Simulation summary

crystal	space group	theory	result	experiment
cubic ytterbium monoarsenide	Fm$\bar{3}$m	r2SCAN+D3	unit-cell edge length a 5.737 Å	a = 5.698 Å (diffraction)
vaesite (nickel disulphide)	-	BLYP	unit-cell edge length a 5.810 Å	a = 5.668 Å (vaesite)
NaAsS2	P21/c	DFT (r2SCAN)	unit-cell edge length a 5.861 Å; length of lattice vector b 11.562 Å; c 5.614 Å; β 90.25 degrees	-
anglesite (plumbous sulfate)	-	BLYP	unit-cell edge length a 8.707 Å; length of lattice vector b 5.672 Å; c 7.281 Å	a = 8.48 Å (synchrotron powder XRD, on the paper's own axes)